Computed values

| Compound | Symmetry | Case | expt. | Functional | Remark | Result |
|---|---|---|---|---|---|---|
| CaMgO<sub>8</sub>Y<sub>4</sub> | Amm2 | - | - | r²SCAN+D3(BJ) | - | highest zone-centre vibration of the computed cell 613.5 cm⁻¹ |
| CsNbCl6 | R-3 | at 6 GPa | - | PET-MAD-S 1.6 (machine-learned potential) | - | volume 23.6 Å³/atom |
| γ′-trinickel aluminide | - | biaxial ε<sub>∥</sub> = +1.2%, (110) plane | unstrained Ni3Al (L12, Pm-3m): saturation moment per atom 0.0575 μB | SOGGA | - | magnetic moment 0.18 μB/atom |
| AlAs<sub>6</sub>In<sub>5</sub> | P3m1 | -2.25% strain applied along the [1-100] axis | - | DFT (LDA) | - | calculated band gap 0.00 eV |
| Mg2AuCu | P4/mmm | - | - | DFT-PBEsol | - | elastic Debye temperature 274.1 K |
| CuSi<sub>2</sub>Zr | P4/nmm | - | - | DFT-PBEsol | - | lowest optical phonon at the zone centre (negative if imaginary) 143.0 cm⁻¹ |
| CoW | Pmma | - | - | DFT-r2SCAN | - | density of states within about 0.2 eV of the Fermi level 0.828 states/eV per atom; mean Fermi velocity 3.936 10⁵ m/s |
| Cd<sub>5</sub>SSe<sub>5</sub>Zn | R3 | - | - | DFT-PBEsol | - | volume 26.5 Å³/atom |
| GaAl2P2Sb | I-4m2 | - | - | PBEsol+D3 | - | bulk modulus 76 GPa |
| S<sub>3</sub>Sr<sub>2</sub>Y | P-3m1 | lattice parameters set to Ca<sub>2</sub>YS<sub>3</sub> values | - | DFT-PBEsol | - | resistivity at 300 K 22.6 μΩ cm |
| AgAlInMg | Cm | - | - | DFT (LDA) | - | volume 20.3 Å³/atom |
| K<sub>2</sub>O<sub>6</sub>TeTi | Fm-3m | - | - | DD-r²SCANH | - | onset of strong absorption (10 per μm) 4.715 eV; reflectance at 589 nm 12.51 %; refractive index at 589 nm 2.095; extinction coefficient at 589 nm 0.000; refractive index at 193 nm 1.484; extinction coefficient at 193 nm 1.176 |
| Ga3Al5As4Sb4 | R3m | - | - | DFT-PBEsol | - | bulk modulus 59 GPa |
| CuIrPt<sub>2</sub> | Pmmm | - | - | DFT-HSE06 | - | volume 14.1 Å³/atom |
| BaSc<sub>2</sub>Zn<sub>2</sub> | Cmmm | - | - | HSE12s | - | calculated band gap 0.00 eV |
| MoRh<sub>6</sub>Si | P4/mmm | - | - | DFT-r2SCAN | - | formation energy -0.34 eV/atom |
| CoMn<sub>2</sub>Sn | F-43m | biaxial ε<sub>∥</sub> = +2%, (111) plane | unstrained CoMn2Sn (F-43m): saturation moment per atom 0.745 μB (polycrystal, 5 K, SQUID) | MS-PBEl | doubtful: the run may have ended in a false, metastable or unconverged electronic or spin state | magnetic moment 2.23 μB/atom |
| ZrV2O4 | Imma | - | - | DFT-PBEsol | - | volume 10.0 Å³/atom |
| Ru<sub>5</sub>V | Cmmm | - | - | DFT-HSE06 | - | volume 13.3 Å³/atom |
| Gd<sub>2</sub>PtRu<sub>3</sub> | R-3m | - | - | DFT-PBEsol | without LO-TO splitting | highest zone-center phonon 256 cm-1 |
| NaSe<sub>2</sub>Y | P-3m1 | - | - | r²SCANh | - | calculated smallest direct gap 3.636 eV |
| LiOsPbTa | F-43m | - | - | MS2 | - | hole mass (harmonic mean over directions) 0.480 m_e |
| AgTi | Pmma | - | - | MS-B86bl | - | density of states within about 0.2 eV of the Fermi level 0.780 states/eV per atom; mean Fermi velocity 3.681 10⁵ m/s; spin polarisation near the Fermi level 0.23 %; largest spin moment on one atom 1.009 μB |
| ordered K<sub>0.5</sub>Rb<sub>0.5</sub>CaAs<sub>0.5</sub>Sb<sub>0.5</sub> | P4mm | - | - | DFT (LDA) | - | bulk modulus 23 GPa |